Calculated properties

3C-aluminum nitride, Si incorporated on the N sublattice, 1-in-27 replacement / r2SCAN (remark: doubtful: it includes the strain energy of another functional's geometry) / substitution energy: 9.49 eV
Ta2NbSi6 [C222] / SevenNet-0 (machine-learned potential) / ΔE_f: -0.51 eV per atom
rocksalt barium sulfide(1 1 0) [Fm-3m], 6.8 Å thick / r2SCAN / CBM depth below vacuum: 2.08 eV [expt.: BaS (cubic, Fm-3m): electron affinity = 0.84 eV (800 K)]
niobium dioxide [C2/m] / r2SCAN / average volume per atom: 13.5 A^3/atom [expt.: NbO2 (I41/a): volume = 11.72 Å³/atom (diffraction)]
Ta3Nb3PN5 [C2] / revTPSS / calculated E_gap: 0.00 eV
α-tungsten disilicide(0 0 1), 3.9 Å thick / PET-MAD-S 1.6 (machine-learned potential) / surface energy γ: 2.08 J m-2
fluorite-type platinum dialuminide(1 1 0) [Fm-3m], 6.3 Å thick / PBEsol / surface energy γ: 1.55 J m-2
Al2In2GaP3As2 [Pm] / LDA / conduction-band effective mass: 0.11 m₀